First-principles data

Compound, Symmetry, Case, Theory, Remark, Result, experimental value
Ti2Ta5, I4/mmm, -, DFT-PBEsol, -, density of states within about 0.2 eV of the Fermi level 1.635 states/eV per atom, -
U2RhCd8, P4/mmm, -, hybrid DFT (HSE06), doubtful: it includes the strain energy of another functional's geometry, energy of formation 0.14 eV per atom, -
ordered Cd0.75Hg0.25Te, Pc, -, DFT (LDA), doubtful: it includes the strain energy of another functional's geometry, energy relative to the I-42m order 0.067 meV/atom, -
Cs4ZnCdSb2H2, Pm, -, DFT (r2SCAN), -, volume 37.7 Å³ per atom, -
Co1 Ge2, C2/m, "biaxial ε_∥ = +1%, (001) plane", BEEF-vdW, -, calculated band gap 0.00 eV, "unstrained Co1 Ge2 (phase not stated): band gap = 0 eV (metallic, no gap)"
Ge4 Hf1 Pd6, P-6m2, -, DFT (r2SCAN), -, density 10.53 g/cm³; mean distance to the nearest neighbour 2.535 Å; lattice constant a 7.546 Å; lattice constant c 3.544 Å; mean distance from the Pd site to its first shell of neighbours 2.711 Å, -
C1 S2, Cmce, under 4 GPa, rVV10, -, bulk modulus 30 GPa, -
VRh3, Pm-3m, +0.8% biaxial strain in the (001) plane, DFT-PBEsol, -, "mean Fermi velocity 4.829 10⁵ m/s; energy relative to the unstrained cell 2.417 meV/atom; mean in-plane stress, positive in tension 3.701 GPa", -
wurtzite MgTe, -, -, HSE06+BSE, -, refractive index at 589 nm with excitons 2.742, -
V2Zr2Se7Te, Pm, -, r2SCAN+D3(BJ), -, density of states within about 0.4 eV of the Fermi level 0.424 states/eV per atom; spin polarisation near the Fermi level 67.21 %; largest spin moment on one atom 1.544 μB, -
Pt4 Sc5 Sn1, P4/mmm, under uniaxial strain of +0.8% in the [100] direction, MVS, -, density of states within about 0.2 eV of the Fermi level 0.592 states/eV per atom, -
InAlW2O8, P-3m1, -, hybrid DFT (HSE06), -, lattice constant a 5.590 Å; lattice constant c 7.528 Å; density 5.197 g/cm³; mean distance to the nearest neighbour 1.886 Å, -
Cd1 O6 Se1 Ti1, P-31c, -, PET-MAD-S 1.6 (machine-learned potential), -, elastic constant C44 37.09 GPa; Poisson's ratio (Hill average) 0.329; longitudinal speed of sound in a polycrystal 6.173 km/s; transverse speed of sound in a polycrystal 3.118 km/s; elastic Debye temperature 461.9 K, -
C10HgMn2O10, P-1, +4.5% biaxial strain in the (010) plane, r2SCAN+rVV10, without LO-TO splitting, top optical phonon 2129 cm⁻¹, -
Pt2SSeTe2, R3m, -, BEEF-vdW, -, energy of formation -0.01 eV per atom, -
BiTiF6, R-3, +1.5% uniaxial strain along [0001], DFT-PBEsol, -, volume 16.3 Å³ per atom, -
ordered Al0.75In0.25N, Pm-3m, -, SCAN, -, onset of strong absorption (10 per μm) 4.912 eV; reflectance at 589 nm 16.75 %; refractive index at 589 nm 2.385; extinction coefficient at 589 nm 0.000; refractive index at 193 nm 3.266; extinction coefficient at 193 nm 0.565, -
Ga5 N4 P1, I-4m2, "+1% (001) biaxial strain, out-of-plane dimension fixed", DFT-PBEsol, -, calculated band gap 0.00 eV, -
C5H4N2O3Se2, P-1, on the lattice of C5H4N2O3S2, r2SCAN+D3(BJ)-ATM, -, hole mass (harmonic mean over directions) 2.068 m_e, -
Au1 F4 K1, P4/mmm, -, hybrid DFT (HSE06), -, calculated band gap 0.00 eV, -
Mn3Ga4, Immm, -, PET-OMat-S (machine-learned potential), -, lowest optical phonon at the zone centre (negative if imaginary) -36.83 cm⁻¹, -
Co1 Sn1, C2/m, -, WC, -, density of states within about 0.2 eV of the Fermi level 0.768 states/eV per atom, -
Co1 H6 K1 Zn1, P312, under 5 GPa, DFT-PBEsol, -, volume 9.4 Å³ per atom, -
Ga2 Mg1 N4 Sn1, Fmm2, -, hybrid DFT (HSE06), -, calculated band gap 2.49 eV, -
Cu1 Mo1 Ru1, I4mm, -, DFT-PBEsol, without LO-TO splitting, top optical phonon 244 cm⁻¹, -
S7 Sn1 Y4, P-3m1, under 1.5 GPa, r2SCAN+rVV10, -, volume 24.3 Å³ per atom, -
Br4 Cl2 Cs2 Se1, I4/mmm, -, DFT-PBEsol, -, volume 32.6 Å³ per atom, -
ordered Cd0.2Zn0.8Se, I-4m2, -, DFT-PBEsol, -, energy of formation -0.64 eV per atom, -
Lu1 Te1, P-6m2, -, hybrid DFT (HSE06), -, volume 27.8 Å³ per atom, Lu1 Te1 (Fm-3m): volume = 26.48 Å³/atom (diffraction)
ordered Hf0.5Zr0.5Ni2Si2, Cmmm, -, HSE03, -, calculated band gap 0.00 eV, -
Co1 Rh1 Ta1 Zn1, F-43m, "biaxial ε_∥ = +3.6%, (110) plane", PET-OMat-S (machine-learned potential), -, volume 14.6 Å³ per atom, -
Al3 Ba1 Cu6 Eu2, C2/m, "biaxial ε_∥ = +1.2%, (010) plane", DFT-PBEsol, -, longest distance from Cu to its first shell of neighbours 2.659 Å; strain normal to the (010) plane -0.523 %, -